{"compound": "Mo5Pd intermetallic", "space_group": "#123", "method": "v2-sregTM", "density of states within about 0.2 eV of the Fermi energy [states/eV per atom]": 1.056}
{"compound": "TaSi2", "space_group": "C2/m", "system": "-1% uniaxial strain along [001]", "method": "DFT-PBEsol", "density of states within about 0.2 eV of the Fermi energy [states/eV per atom]": 0.544, "energy difference ΔE with respect to the unstrained lattice [meV per atom]": 1.288, "uniaxial stress σ (positive in tension) [GPa]": -2.500}
{"compound": "LaIr2Zn2 intermetallic", "space_group": "#139", "system": "under +1.8% shear between [100] and [001]", "method": "r²SCAN+SOC", "density of states within about 0.2 eV of the Fermi energy [states/eV per atom]": 0.451}
{"compound": "ZrTa3", "space_group": "Fm-3m", "method": "BEEF-vdW", "density of states within about 0.2 eV of the Fermi energy [states/eV per atom]": 1.611, "avg. Fermi velocity vF [10⁵ m/s]": 4.506}
{"compound": "HfNb2NiSi4 (hafnium niobium nickel silicide)", "space_group": "#6", "method": "DFT (r2SCAN)", "density of states within about 0.2 eV of the Fermi energy [states/eV per atom]": 0.343}
{"compound": "AuCuFe2O4", "space_group": "P-6m2", "method": "PBEsol+SOC", "density of states within about 0.2 eV of the Fermi energy [states/eV per atom]": 1.005, "highest spin magnetic moment among all atomic sites [μ_B]": 3.618, "largest single-atom μ_orb (magnitude) [μ_B]": 0.043}
{"compound": "Cu2ZnSi2", "space_group": "C2/m", "method": "revTPSS", "density of states within about 0.2 eV of the Fermi energy [states/eV per atom]": 0.289}
{"compound": "Y2CoMnCSi2", "space_group": "#8", "system": "-3% strain along the [001] axis, no transverse cell relaxation", "method": "AM05", "density of states within about 0.2 eV of the Fermi energy [states/eV per atom]": 0.409}
{"compound": "FeRh3Ni3", "space_group": "I4mm", "system": "on the lattice of FeCo3Ni3", "method": "hybrid DFT (HSE06)", "density of states within about 0.2 eV of the Fermi energy [states/eV per atom]": 0.452, "DOS spin polarization near EF [%]": -37.04, "highest spin magnetic moment among all atomic sites [μ_B]": 3.291}
{"compound": "CaLa2TiP4", "space_group": "P2/m", "method": "DFT (r2SCAN)", "density of states within about 0.2 eV of the Fermi energy [states/eV per atom]": 0.158}
{"compound": "Au2Pb3", "space_group": "P63/mmc", "system": "+1% biaxial strain in the (0001) plane", "method": "DFT-PBEsol", "density of states within about 0.2 eV of the Fermi energy [states/eV per atom]": 0.503, "energy difference ΔE with respect to the unstrained lattice [meV per atom]": 0.197, "average in-plane stress (σxx + σyy)/2 (tensile > 0) [GPa]": 0.282}
{"compound": "RhPt5 intermetallic", "space_group": "#123", "system": "(001)-plane biaxial strain: +4.5%, cell clamped out of plane", "method": "r²SCAN-L", "density of states within about 0.2 eV of the Fermi energy [states/eV per atom]": 2.089}
{"compound": "Cu5AgNi2", "space_group": "I4/mmm", "method": "DFT-PBEsol", "density of states within about 0.2 eV of the Fermi energy [states/eV per atom]": 0.581, "shear modulus (VRH average) [GPa]": 58.39, "Young's modulus E in the Hill approximation [GPa]": 157.4, "elastic stiffness c11 [GPa]": 220.9, "elastic stiffness c12 [GPa]": 138.6, "elastic stiffness c13 [GPa]": 158.0}
{"compound": "ScNiAl2 intermetallic", "space_group": "#63", "system": "uniaxially strained by +1.2% along [100]", "method": "DFT-PBEsol", "density of states within about 0.2 eV of the Fermi energy [states/eV per atom]": 0.458, "energy difference ΔE with respect to the unstrained lattice [meV per atom]": 0.958, "uniaxial stress σ (positive in tension) [GPa]": 1.660}
{"compound": "La2PdCuO6", "space_group": "R-3", "method": "mBEEF", "density of states within about 0.2 eV of the Fermi energy [states/eV per atom]": 0.432}
{"compound": "UFe2Ge2", "space_group": "I4/mmm", "system": "+1% uniaxial strain along [001]", "method": "DFT (LDA)", "density of states within about 0.2 eV of the Fermi energy [states/eV per atom]": 1.481, "DOS spin polarization near EF [%]": 43.97, "highest spin magnetic moment among all atomic sites [μ_B]": 1.046}
{"compound": "Hf2S3 (hafnium sulfide)", "space_group": "#12", "method": "DFT (r2SCAN)", "density of states within about 0.2 eV of the Fermi energy [states/eV per atom]": 0.404}
{"compound": "UIrAl intermetallic", "space_group": "#189", "method": "N12", "density of states within about 0.2 eV of the Fermi energy [states/eV per atom]": 1.567, "DOS spin polarization near EF [%]": 50.16, "highest spin magnetic moment among all atomic sites [μ_B]": 1.754, "measured": "ordered moment 0.93 μB (for U, neutron diffraction)"}
{"compound": "Ti2SnSe6", "space_group": "P-31m", "system": "+1.2% shear strain between [11-20] and [1-100]", "method": "r²SCAN+D3(BJ)", "density of states within about 0.2 eV of the Fermi energy [states/eV per atom]": 0.210, "energy difference ΔE with respect to the unstrained lattice [meV per atom]": 0.351, "shear stress τ [GPa]": 0.397}
{"compound": "TiWS3Se", "space_group": "#160", "method": "HSE06+D3(BJ)", "density of states within about 0.2 eV of the Fermi energy [states/eV per atom]": 0.195}
{"compound": "BaSrRhGe (barium strontium rhodium germanide)", "space_group": "#160", "system": "biaxial ε∥ = -3%, (0001) plane", "method": "DFT-PBEsol", "density of states within about 0.2 eV of the Fermi energy [states/eV per atom]": 1.056, "energy difference ΔE with respect to the unstrained lattice [meV per atom]": 17.97, "average in-plane stress (σxx + σyy)/2 (tensile > 0) [GPa]": -2.974}
{"compound": "Fe6SnSi (iron tin silicide)", "space_group": "#123", "system": "ferromagnetic", "method": "r²SCAN-L", "density of states within about 0.2 eV of the Fermi energy [states/eV per atom]": 0.777, "DOS spin polarization near EF [%]": -33.40, "highest spin magnetic moment among all atomic sites [μ_B]": 2.646}
{"compound": "Al3BN2P2", "space_group": "#156", "method": "DFT-PBEsol", "density of states within about 0.2 eV of the Fermi energy [states/eV per atom]": 0.073}
{"compound": "IrNiCu2 intermetallic", "space_group": "#12", "method": "HSE12s+SOC", "density of states within about 0.2 eV of the Fermi energy [states/eV per atom]": 0.336, "avg. Fermi velocity vF [10⁵ m/s]": 5.513}
{"compound": "hexagonal yttrium disilicide", "system": "uniaxially strained by +1% along [0001]", "method": "mBEEF", "density of states within about 0.2 eV of the Fermi energy [states/eV per atom]": 0.525, "avg. Fermi velocity vF [10⁵ m/s]": 7.338, "energy difference ΔE with respect to the unstrained lattice [meV per atom]": 0.438, "uniaxial stress σ (positive in tension) [GPa]": 0.953}
{"compound": "trimanganese silicide (Mn3Si)", "space_group": "#225", "system": "uniaxially strained by +1% along [111]", "method": "DFT-PBEsol", "remark": "doubtful", "density of states within about 0.2 eV of the Fermi energy [states/eV per atom]": 0.969, "avg. Fermi velocity vF [10⁵ m/s]": 1.795, "DOS spin polarization near EF [%]": 74.96, "highest spin magnetic moment among all atomic sites [μ_B]": 2.269, "magneto-crystalline anisotropy energy per atom (positive values indicate an easy axis) [meV per atom]": -0.003, "magnetocrystalline anisotropy energy per unit volume (positive values favor an easy axis) [MJ/m³]": -0.049, "measured": "unstrained Mn3Si (Fm-3m): ordered moment 1.72 μB (single crystal, for Mn, single-crystal neutron diffraction)"}
{"compound": "TiPt", "space_group": "P4/nmm", "method": "MS2", "density of states within about 0.2 eV of the Fermi energy [states/eV per atom]": 1.037, "avg. Fermi velocity vF [10⁵ m/s]": 3.401}
{"compound": "PtOF3", "space_group": "C2/m", "system": "on the lattice of NiOF3", "method": "MS1", "density of states within about 0.2 eV of the Fermi energy [states/eV per atom]": 1.194}
{"compound": "RuRhNi3Al5 intermetallic", "space_group": "#99", "method": "DFT-PBEsol", "density of states within about 0.2 eV of the Fermi energy [states/eV per atom]": 0.441}
{"compound": "Hf3Ge2 (hafnium germanide)", "space_group": "#127", "system": "biaxial ε∥ = -2.4%, (001) plane", "method": "rSCAN", "density of states within about 0.2 eV of the Fermi energy [states/eV per atom]": 0.590}
{"compound": "Si5C3", "space_group": "#115", "system": "at 3 GPa", "method": "N12", "remark": "doubtful", "density of states within about 0.2 eV of the Fermi energy [states/eV per atom]": 0.262}
{"compound": "SrCuGa intermetallic", "space_group": "#194", "method": "hybrid DFT (HSE06)", "density of states within about 0.2 eV of the Fermi energy [states/eV per atom]": 0.672}